DFT results

DFT-HSE06 gives Tb2O2Te (I4/mmm) (remark: doubtful) a calculated bandgap of 1.88 eV.
DFT-r2SCAN gives Ag7Cu5Ti4 (P-43m) a V/N of 15.2 Å^3/atom.
DFT-HSE06 gives a (110)-oriented surface of Pt3Rh2 (I4/mmm) (3.9 Å film) a work function of 5.76 eV.
DFT-PBEsol predicts that a (100)-oriented surface of Al6Ti (C2/m) (4.7 Å film) has a γ_surf of 1.06 J/m².
HSE06+D3 predicts that a sheet of AsSe2 (C2) (1 layer) has an energy of cleavage of 0.20 J/m².
DFT-PBEsol gives Ga4InP2Sb3 (R3m) a formation enthalpy of -0.16 eV/atom.
DFT-HSE06 predicts that a Li_Zn center (next to 2 Au, 6 Mg and 2 Zn) in Zn4Au2Mg3 (C2/m) (1 in 16) (remark: doubtful: it includes the strain energy of another functional's geometry) has an energy of substitution of -0.29 eV.
GAM predicts that SnCrAgSe4 (Imma) has a formation enthalpy of -0.25 eV/atom.
DFT-r2SCAN predicts that Zr substituting for Co in L12 TaCo3 (Pm-3m) (1 in 24) has a density of states within about 0.4 eV of the Fermi energy of 0.818 states/eV per atom.
DFT-HSE06 gives a (010)-oriented surface of ordered Cd0.8Hg0.2Te (Cm) (4.6 Å film) a calculated minimum direct band gap of 2.535 eV. As measured, bulk Cd0.8Hg0.2Te (alloy, F-43m) has a band gap of 1.05 eV (300 K, optical transmission).
r²SCAN+rVV10 predicts that a sheet of Ga2Mg2S5 (P-3m1) (1 layer) has an electron effective mass of 0.21 mₑ.
PET-OMat-S (machine-learned potential) gives a (110)-oriented surface of ZnAuPdMg (F-43m) (11.1 Å film) a γ_surf of 0.86 J/m².
DFT-r2SCAN gives Zn3AuMg4 (R-3m) a calculated bandgap of 0.00 eV.
DFT-PBEsol predicts that the (001) surface of RuNiGeSi (P21) (13.9 Å film) has a work function of 4.54 eV.
DFT-PBEsol gives a neutral V_Cu center (site 3 of 4) in Zn2Cu9Ge (P4/mmm) (48-atom cell, from the pure elements) an E_f of 1.16 eV.
HISS predicts that Cr15Sb (I41/amd) (far pair) has a density of states within about 0.4 eV of the Fermi energy of 0.476 states/eV per atom.